N in P63/mmc, +1.5% uniaxial strain along [11-20]; LDA (remark: without LO-TO splitting); top optical phonon: 2290 cm⁻¹ [measured: unstrained N2 (Pa-3): highest zone-centre phonon 2328 cm⁻¹ (Raman)]
GaAlBP3 in Imm2; r²SCAN (remark: without LO-TO splitting); top optical phonon: 652 cm⁻¹
Ti4AuAg in P4/mmm; EAM (force field) (remark: doubtful: it relaxed to a cell whose proportions differ from the given one's by over 8%; without LO-TO splitting); top optical phonon: 249 cm⁻¹
Bi2HgInP2 in Pm; HSE06 (remark: without LO-TO splitting); top optical phonon: 237 cm⁻¹
RhAgSe2 in R-3m; LDA (remark: without LO-TO splitting); top optical phonon: 229 cm⁻¹
SbSeO in I4/mmm; HSE06 (remark: without LO-TO splitting); top optical phonon: 396 cm⁻¹
TiZr3N in Pm-3m; HSEsol+SOC (remark: without LO-TO splitting); top optical phonon: 543 cm⁻¹
AlZnAsSe in R3m; BEEF-vdW (remark: without LO-TO splitting); top optical phonon: 351 cm⁻¹
YAl2 in P6/mmm, +2% biaxial strain in the (0001) plane, other dimensions held; LDA (remark: without LO-TO splitting); top optical phonon: 339 cm⁻¹
chalcopyrite TlAgSe2 in I-42d, -2.25% biaxial strain in the (100) plane, other dimensions held; r²SCAN (remark: without LO-TO splitting); top optical phonon: 189 cm⁻¹
MnPt in R-3m; PET-OMat-S (machine-learned potential) (remark: not the ground state; without LO-TO splitting); top optical phonon: 339 cm⁻¹
SnIn2TeO8 in Cmmm, at 6 GPa; r²SCAN (remark: without LO-TO splitting); top optical phonon: 796 cm⁻¹
PbMgSSe in P4/mmm, on the lattice of MgCdSSe; WC (remark: without LO-TO splitting); top optical phonon: 271 cm⁻¹
Cd3BeSe4 in R3m; HSE06 (remark: without LO-TO splitting); top optical phonon: 535 cm⁻¹
Al3InP2Sb2 in R3m, +1.5% biaxial strain in the (0001) plane, other dimensions held; PET-OMat-S (machine-learned potential) (remark: without LO-TO splitting); top optical phonon: 412 cm⁻¹
AlGa2In3Sb6 in P-4m2; r²SCAN (remark: without LO-TO splitting); top optical phonon: 317 cm⁻¹
In3BP4 in P-4m2; PET-OMAD-S (machine-learned potential) (remark: without LO-TO splitting); top optical phonon: 572 cm⁻¹
Co2Ge2Si in P-3m1; HISS (remark: without LO-TO splitting); top optical phonon: 328 cm⁻¹
ScCu4In in F-43m; r²SCAN (remark: without LO-TO splitting); top optical phonon: 305 cm⁻¹
TaSi2 in Cmcm; r²SCAN (remark: without LO-TO splitting); top optical phonon: 449 cm⁻¹
ZnGaLa in C2/m; MACE-MPA-0 (machine-learned potential) (remark: without LO-TO splitting); top optical phonon: 185 cm⁻¹
BaCa3Al8 in P3m1; PBEsol (remark: without LO-TO splitting); top optical phonon: 310 cm⁻¹
NbTi2HfN4 in P3m1; PBEsol (remark: without LO-TO splitting); top optical phonon: 686 cm⁻¹
PbGe5Si2 in Pmm2; r²SCAN (remark: without LO-TO splitting); top optical phonon: 396 cm⁻¹
Sn2O in P-3m1; r²SCAN (remark: without LO-TO splitting); top optical phonon: 161 cm⁻¹
WNbS4 in P-6m2; rVV10 (remark: without LO-TO splitting); top optical phonon: 398 cm⁻¹
HgMg3Te4 in P-43m, +1.5% uniaxial strain along [001]; HSE06 (remark: without LO-TO splitting); top optical phonon: 268 cm⁻¹
Al2Pt2LaCd in P-3m1; r²SCAN (remark: without LO-TO splitting); top optical phonon: 304 cm⁻¹
MoZrSe4 in P-6m2; BEEF-vdW (remark: without LO-TO splitting); top optical phonon: 309 cm⁻¹
CoCN2 in P63/mmc, -2% biaxial strain in the (0001) plane; PBEsol (remark: without LO-TO splitting); top optical phonon: 1932 cm⁻¹
GaB3As3Bi in P3m1; PBEsol (remark: without LO-TO splitting); top optical phonon: 652 cm⁻¹
ZrHf3CN3 in Pm-3m, +1.6% biaxial strain in the (110) plane, other dimensions held; r²SCAN (remark: without LO-TO splitting); top optical phonon: 550 cm⁻¹